Calculated properties

Q: What does PBEsol give for hexagonal HfFeGe (space group P-62m)?
A: The lattice constant a is 6.445 angstrom, the c-axis length is 3.678 angstrom, the density is 11.56 g/cm3, the mean NN distance is 2.515 angstrom and the separation of the closest pair of atoms is 2.401 angstrom.
Experimentally, it has a = 6.558, c = 3.721 Å (ZrNiAl type, X-ray diffraction).

Task: estimate the PBEsol result for B substituting for Si in monoclinic ZnSnSi2O7 (space group C2) (1 in every 6 substituted).
Answer: lattice constant a 6.545 angstrom, cell length b 8.250 angstrom, c-axis length 4.670 angstrom, average distance from the impurity site to the 4 nearest atoms 1.474 angstrom and relative change in mean atomic volume -1.911 %

Q: What does PBE+D3(BJ) give for S substituting for P in Cd2PI (space group R3m) (1 in 7)?
A: The lattice constant a is 4.376 angstrom, the c-axis length is 22.71 angstrom, the average distance from the impurity site to the 4 nearest atoms is 2.592 angstrom and the relative change in mean atomic volume is 0.830 %.

Task: estimate the PBEsol result for trigonal GaAlSbP (space group P3m1).
Answer: lattice constant a 4.087 angstrom, c-axis length 6.778 angstrom, density 4.225 g/cm3, mean NN distance 2.450 angstrom, mean interatomic distance between phosphorus and its 4 nearest neighbouring atoms 2.440 angstrom and mean interatomic distance between antimony and its 4 nearest neighbouring atoms 2.601 angstrom

Task: estimate the r²SCAN result for monoclinic ordered ZnS0.25Se0.75 (space group Cm).
Answer: lattice constant a 13.70 angstrom, cell length b 7.913 angstrom, c-axis length 6.853 angstrom and cell angle beta (conventional cell) 109.5 °

Q: What does PBEsol give for L10 NiCu?
A: The lattice constant a is 2.468 angstrom, the c-axis length is 3.544 angstrom, the density is 9.403 g/cm3, the mean NN distance is 2.468 angstrom and the separation of the closest pair of atoms is 2.468 angstrom.

Task: estimate the r²SCAN result for alpha-B (space group R-3m).
Answer: lattice constant a 4.900 angstrom, c-axis length 12.52 angstrom, density 2.483 g/cm3, mean NN distance 1.720 angstrom and separation of the closest pair of atoms 1.667 angstrom
In the lab, it shows a = 4.916, c = 12.575 Å (powder X-ray diffraction). In the lab, B (phase not stated) shows a density of 2.46 g/cm³ (near STP).

Q: What does PBE give for cubic TaRu3 (space group Pm-3m)?
A: The lattice constant a is 3.896 angstrom.